Calculated properties

formula; symmetry; case; theory; remark; result; lab value
SrSnF6; Fm-3m; -; PBEsol; -; "Hill shear modulus 18.79 GPa; VRH Young's modulus 50.69 GPa; second-order elastic constant C11 140.2 GPa; second-order elastic constant C12 13.80 GPa; second-order elastic constant C44 5.66 GPa"; -
Mg3IrAu2; P4/mmm; -; RPA@r2SCAN; -; enthalpy of formation -0.49 eV atom⁻¹; -
Y4CNO2; I4/mmm; -; PBEsol; -; "density of states within about 0.2 eV of the Fermi energy 0.185 states/eV per atom; Hill shear modulus 116.5 GPa; VRH Young's modulus 280.8 GPa; second-order elastic constant C11 329.0 GPa; second-order elastic constant C12 71.59 GPa; second-order elastic constant C13 68.22 GPa"; -
Ti5MoCo4 intermetallic; P4/mmm; -; LDA; doubtful: it includes the strain energy of another functional's geometry; enthalpy of formation -0.33 eV atom⁻¹; -
V4Pt intermetallic; C2/m; -; PBEsol; -; "density of states within about 0.2 eV of the Fermi energy 1.070 states/eV per atom; Hill shear modulus 78.39 GPa; VRH Young's modulus 211.0 GPa; Hill-averaged Poisson ratio 0.346; longitudinal sound speed in the polycrystalline material 5.766 km/s; polycrystalline transverse sound velocity 2.801 km/s"; -
NbPtAl intermetallic; F-43m; -; PBEsol; -; "Hill shear modulus 78.04 GPa; VRH Young's modulus 204.5 GPa; second-order elastic constant C11 261.1 GPa; second-order elastic constant C12 138.5 GPa; second-order elastic constant C44 91.70 GPa; Hill-averaged Poisson ratio 0.310"; -
sphalerite ZnTe; -; -1.6% [111] uniaxial strain; PBEsol; doubtful; static dielectric constant ε0 11.4; unstrained ZnTe (F-43m): static permittivity 10.1
titanium niobium nitride TiNb2N; P4/nmm; -; HSE12s; -; cell volume per atom 13.9 Å³/atom; -
Ir4Ru; I4/m; -; r²SCAN; -; "density of states within about 0.4 eV of the Fermi energy 0.879 states/eV per atom; ω_max(Γ) of the simulation cell 217.9 cm⁻¹"; -
BiOF; P63mc; -; r²SCAN; without LO-TO splitting; highest Γ-point phonon frequency 445 cm⁻¹; -
zinc indium tin nitride ZnIn2SnN4; I-4; -; PBEsol; -; "minimum optical phonon frequency ω_min at the Γ point (imaginary modes negative) 124.0 cm⁻¹; phonon thermal conductivity perpendicular to the c-axis at 300 K 49.11 W/(m K)"; -
titanium mercury chloride Ti2HgCl4; C2/m; external pressure of 2 GPa; r2SCAN+D3(BJ); -; cell volume per atom 22.2 Å³/atom; -
MgIrAgAl intermetallic; F-43m; -; WC; -; calculated Eg 0.00 eV; -
magnesium zinc oxide MgZnO2; Pmmn; external pressure of 4 GPa; PBEsol; -; cell volume per atom 9.3 Å³/atom; -
Pd4AuSn intermetallic; C2/m; +1.5% [001] uniaxial strain; SevenNet-0 (machine-learned potential); -; "E(ε) − E(0) 0.491 meV per atom; longitudinal stress in uniaxial tension (+) or compression (−) 0.567 GPa"; -
Ba2Ca2SiGeTe8; Pm; -; r²SCAN; -; average electron effective mass 0.45 m₀; -
scandium sulfide Sc2S; P-3m1; ε = +3.6% along [1-100], all other strain components zero; WC; -; "density of states within about 0.2 eV of the Fermi energy 1.102 states/eV per atom; mean Fermi speed 2.140 10⁵ m/s; E(ε) − E(0) 12.08 meV per atom; longitudinal stress in uniaxial tension (+) or compression (−) 4.901 GPa"; -
Cd2PtAg intermetallic; P4/mmm; -; PET-MAD-S 1.6 (machine-learned potential); -; "second-order elastic constant C44 40.58 GPa; Hill-averaged Poisson ratio 0.355; longitudinal sound speed in the polycrystalline material 3.291 km/s; polycrystalline transverse sound velocity 1.562 km/s; θD from elastic constants 199.7 K"; -
ZrNb; Imma; -; r2SCAN+D3(BJ); -; density of states within about 0.4 eV of the Fermi energy 1.556 states/eV per atom; -
rock-salt ZrC; Fm-3m; +3% biaxial strain in (110), no Poisson relaxation; LDA; -; minimum optical phonon frequency ω_min at the Γ point (imaginary modes negative) 370.4 cm⁻¹; -
RhPt2Cu intermetallic; Pmmm; -; r²SCAN; -; enthalpy of formation -0.08 eV atom⁻¹; -
Pt2CuGa intermetallic; P4/mmm; -; RPA@r2SCAN; -; enthalpy of formation -0.53 eV atom⁻¹; -
chalcopyrite ZnSnSb2; -; +0.75% (110) biaxial strain; HISS; -; cell volume per atom 31.5 Å³/atom; -
cadmium sulfide CdS; P42/mnm; -1.2% [110] uniaxial strain; PBEsol; -; "E(ε) − E(0) 0.487 meV per atom; longitudinal stress in uniaxial tension (+) or compression (−) -0.494 GPa"; -
cesium potassium indium chloride Cs2KInCl6; R-3; -; BLYP; -; ω_max(Γ) of the simulation cell 245.0 cm⁻¹; -
SnSi2Ge3; Cm; +1% (001) biaxial strain; GFN1-xTB (tight binding); -; cell volume per atom 24.8 Å³/atom; -
TiRu2IrAl2 intermetallic; Cmmm; -; optPBE-vdW; without LO-TO splitting; highest Γ-point phonon frequency 346 cm⁻¹; -
Mg2In2Se5; P-3m1; -; PET-MAD-S 1.6+D3(BJ) (machine-learned potential); -; "second-order elastic constant C44 12.02 GPa; Hill-averaged Poisson ratio 0.305"; -
barium lanthanum zirconium oxide Ba2LaZrO6; C2/m; external pressure of 12 GPa; PBEsol; without LO-TO splitting; highest Γ-point phonon frequency 742 cm⁻¹; -
BaSe3; P4/mbm; -; optB86b-vdW; -; calculated direct band gap 1.047 eV; BaSe3 (P-421m): smallest direct gap 1.7 eV (powder, optical absorption edge)
rubidium copper vanadium sulfide RbCu2VS4; Ama2; shear strain of +2.25% between the [100] and [010] directions; PBEsol; -; calculated direct band gap 1.228 eV; unstrained RbCu2VS4 (Ama2): band gap 1.45 eV (optical measurement)
MoW2; Cmme; -; BLYP; -; density of states within about 0.2 eV of the Fermi energy 0.555 states/eV per atom; -